compound; space group; system; theory; remark; result; experimental value
MnNiSeTe; P3m1, no. 156; (11-20) surface, 7.8 Å thick film; r2SCAN; doubtful: it includes the strain energy of another functional's geometry; surface energy 0.4 J/m2; -
Ag2Ru; Fm-3m, no. 225; (111) surface, 3.6 Å thick film; PBEsol; doubtful: it includes the strain energy of another functional's geometry; surface energy 0.9 J/m2; -
C2Ge3S2; P3, no. 143; V_S⁰ center (3-fold site), 28 atoms per supercell, pure elements as reference; PBEsol; doubtful: the cells may differ in a second way, such as a distortion that only some of them made, so their differences needn't come from the stated change; formation energy 0.2 eV; -
Ta2Si (ditantalum silicide); I4/mcm, no. 140; (101) surface, 9.7 Å thick film; PBE; -; work function 3.7 eV; -
Ti3SnO8; C222; -; MACE-MPA-0 (machine-learned potential); -; formation energy -2.8 eV/atom; -
As3Ga2In; Cm, no. 8; V_In⁰ center, 24-atom supercell under +0.8% (10-10) biaxial strain ({211} of the parent cubic lattice); PBEsol; -; "mean outward shift of the defect site's first shell of neighbours -0.321 Å; largest shift of a host atom 0.416 Å"; -
FHfN; Pmn2_1, no. 31; -; optB88-vdW; doubtful; lowest optical phonon at the zone centre (negative if imaginary) -69.54 cm⁻¹; -
HfN8Pb2Si3; Pm, no. 6; -; r2SCAN; doubtful: it includes the strain energy of another functional's geometry; energy of mixing from Pb3Si3N8 and Hf3Si3N8 in the P-6 structure 0.267 meV/atom; -
BrN3SnTi2; P4/mmm, no. 123; -; PET-OMat-S (machine-learned potential); without LO-TO splitting; highest zone-center phonon frequency 497 cm-1; -
Au2S4W; P-42m, no. 111; -; PBE+D3(BJ); doubtful; mean electron effective mass 0.55 m_e; -
BaO12SrTe4; Amm2, no. 38; -; PBEsol; -; mean electron effective mass 1.10 m_e; -
HfO2 (hafnium dioxide); Pca2_1, no. 29; (100) surface, 7.8 Å thick film; PBEsol; -; calculated smallest direct gap 3.982 eV; bulk HfO2 (phase not stated): smallest direct gap = 5.9 eV
CsKHCl; P4mm; Br substituting for Cl, 1 in 8; PBEsol; -; "calculated widest gap near the Fermi level 2.866 eV; calculated gap between filled and empty levels 2.866 eV"; -
K2SnO3; Pnma; neutral K vacancy, 24-atom cell; PBEsol; -; "net spin moment of the cell 0.999 μB; largest spin moment on one atom 0.247 μB"; -
delafossite AlAuO2; R-3m, no. 166; (11-20) surface, 5.8 Å thick film; PBE; -; electron affinity 3.9 eV; -
L12 AgPt3; Pm-3m, no. 221; -; revPBE; -; volume 16 Å³/atom; volume = 14.83 Å³/atom (diffraction)
HfTeSe; P3m1; -; LDA; doubtful: it includes the strain energy of another functional's geometry; energy of mixing from HfSe2 and HfTe2 in the P-3m1 structure 5.346 meV/atom; -
In4Ni; Ccce, no. 68; -; PBE; -; density of states within about 0.2 eV of the Fermi level 0.495 states/eV per atom; -
LiH; Fm-3m; (110) surface, 12.6 Å film; PBEsol; -; electron affinity 1.5 eV; -
Cu5FeNiPt; Amm2, no. 38; -; PET-OMat-S (machine-learned potential); -; "transverse speed of sound in a polycrystal 2.296 km/s; elastic Debye temperature 332.6 K"; -
BaO6SnSrZr; F-43m, no. 216; -; AM05; doubtful: the cell and its end members may not have kept one structure; energy of mixing from Ba2ZrSnO6 and Sr2ZrSnO6 in the Fm-3m structure 3.610 meV/atom; -
Pd3P2S8; P-3m1; sheet, 1 layer; PBE+D3(BJ); -; ionization energy 6.4 eV; -
Pa3Sb4; I-43d, no. 220; -; r2SCAN; -; density of states within about 0.4 eV of the Fermi level 2.265 states/eV per atom; -
Al4As3Sb; R3m, no. 160; (11-20) surface, 6.2 Å thick film; PBE; -; "mean distance to the nearest neighbour 2.495 Å; distance between the film's outermost nuclei 5.015 Å; shortest distance between two atoms 2.448 Å"; -
HfZrCN; P4/mmm; Ti substituting for Hf, 1 in 8; PBE; -; density of states within about 0.4 eV of the Fermi level 0.243 states/eV per atom; -
As4OS2Se3; -; free-standing 2D crystal; LDA; doubtful: it includes the strain energy of another functional's geometry; formation energy -0.2 eV/atom; -
AlGaN2; Cm, no. 8; (010) surface, 6.3 Å thick film; PBEsol; -; ionization energy 5.9 eV; -
4H-tin(IV) sulfide; -; free-standing 2D crystal, N = 4 layers; PBE+D3; doubtful; electron affinity 5.7 eV; SnS2 (P-3m1): electron affinity = 4.16 eV (single crystal, 300 K, slight surface contamination, possible band bending, XPS and IPES)
β-tin(IV) nitride; P6_3/m, no. 176; (0001) surface, 3.4 Å thick film; r2SCAN; -; "mean distance to the nearest neighbour 2.013 Å; distance between the film's outermost nuclei 3.030 Å; shortest distance between two atoms 1.999 Å"; -
MoNi; P4/nmm, no. 129; -; PBE; -; "density of states within about 0.2 eV of the Fermi level 1.256 states/eV per atom; mean Fermi velocity 2.136 10⁵ m/s"; -
HSi3; P-3m1, no. 164; free-standing 2D crystal, 1 layer thick; rev-vdW-DF2; -; formation energy 0.1 eV/atom; -
MoN; P63/mmc; neutral Mo vacancy (site 2 of 2), 32-atom cell; PBEsol; -; density of states within about 0.4 eV of the Fermi level 0.400 states/eV per atom; -